CsSnBr3 (Cmc21) | HSE06 hybrid DFT | calculated VBM–CBM gap: 4.02 eV
SnS (P63mc) | r²SCAN+rVV10 | V/N: 26.2 Å^3/atom; vs experimental value: SnS (Pnma): volume 24.19 Å³/atom (diffraction)
LiAcSbH (P3m1) | r2SCAN meta-GGA | static dielectric constant ε0: 19.2
AlTaO4 (I41md), temperature: 300 | Boltzmann equation in r²SCAN | average lattice thermal conductivity at 300 K (r2SCAN): 10.8 W/m·K; vs experimental value: AlTaO4 (C2/m): thermal conductivity 3.9 W/(m K) (polycrystal, 94.5% dense, 298 K, laser flash with DSC heat capacity)
Mo2ZnLi2N4 (R3m) | DFT (PBEsol) | V/N: 9.5 Å^3/atom
YTlSe2 (P63/mmc) | HSE06 hybrid DFT | calculated VBM–CBM gap: 1.74 eV
LaOS (Cmce) | Boltzmann equation in PBEsol | PBEsol mean lattice thermal conductivity κL at 300 K: 5.13 W/m·K
Au3AcBa2Si3 (P63/mmc) | r²SCAN+rVV10 | E_f: -0.74 eV per atom
K2Au (Fm-3m) | DFT (PBE) | crystallographic density Dx: 3.47 g/cm³ | E_hull (compound itself excluded from the hull): 20 meV/atom | cohesive energy: 1.78 eV per atom | N(EF): 0.90 per eV per atom
In2CuTi (P4/mmm) | DFT (PBE) | crystallographic density Dx: 7.75 g/cm³ | E_hull (compound itself excluded from the hull): 101 meV/atom | cohesive energy: 3.38 eV per atom | N(EF): 0.59 per eV per atom
Zn4Y2CaGe2 (P-3m1) | r2SCAN meta-GGA | photon-energy span of the hyperbolic band: 0.00 eV | C*: 1 | CIELAB L*: 74 | a* (CIE 1976 L*a*b*): 0.00 | yellowness (b*): 1 | lowest plasma energy ħω_p over all polarisations: 3.36 eV
TlHgNa4Sb (R3m) | r2SCAN meta-GGA | E_f: -0.35 eV per atom
BaOs2P2 (I4/mmm) | r2SCAN meta-GGA | r2SCAN plasma frequency: 3.31 eV | ρ(300 K) for 8 nm × 8 nm wire from r2SCAN: 43.0 μΩ·cm | phonon contribution to the resistivity at 77 K (Ziman formula, r2SCAN meta-GGA): 4.95 μΩ·cm | temperature coefficient of the phonon-limited resistivity at 300 K in r2SCAN: 0.37 % per K | r2SCAN Drude scattering time τ at 300 K: 15.4 fs | resistivity ratio of the least conductive to the most conductive direction at the r2SCAN level: 2.67
CaMg2Ga2 (P4/mbm) | the learned potential PET-MAD, at its own relaxed structure and not DFT's | mean atomic volume of the MLFF-optimized structure: 21.96 Å^3/atom | ML-potential energy of formation for structures optimised with the same potential: -0.219 eV per atom | MLIP energy above competing phases (MLIP-relaxed structures): 152 meV/atom
Zn2P2Se6 (C2/m) | vdW-DF3-opt2 | V/N: 22.9 Å^3/atom
SnCdHg2F6 (Pnnm) | HSE06 hybrid DFT | calculated VBM–CBM gap: 3.24 eV